First-principles data

monoclinic hafnium zirconate(010) slab in #7, 15.7-Å-thick slab; revTPSS; ionization energy: 7.25 eV
In2Ga3AlN6 in P3m1, Ge substituting for N (site 5 of 6), 4.17% Ge; DFT (PBEsol) (remark: doubtful); net spin magnetic moment per cell: 0.123 μ_B; maximum atom-resolved spin moment: 0.019 μ_B
CuPt-ordered GaInP2(11-20) slab in #160, 8.0-Å-thick slab; DFT (PBEsol); ionization energy: 5.31 eV
SnGe2SiO8 in Pm; GW (G0W0 from PBE); theoretical electronic band gap: 3.74 eV
hexagonal MoWS2Se2 in #187, neutral Se on the S site, relative to the pure elements, supercell of 24 atoms; PET-OMat-S (machine-learned potential) (remark: doubtful: it includes the strain energy of another functional's geometry); ΔE_f: 0.38 eV
zinc-blende SiGe in F-43m, (110) surface, 7.9 Å film, hydrogen-capped; DFT-LDA; conduction band minimum below the vacuum level: 3.54 eV
trigonal Ga2InP3 in #156; DFT (PBEsol); formation enthalpy: -0.30 eV/atom
Cu2In2SSe3 in C2; HSE06 hybrid DFT; theoretical electronic band gap: 0.79 eV; vs measured: CuInSe1.5S0.5 (alloy, I-42d): band gap = 1.1 eV (film, 295 K, optical transmission)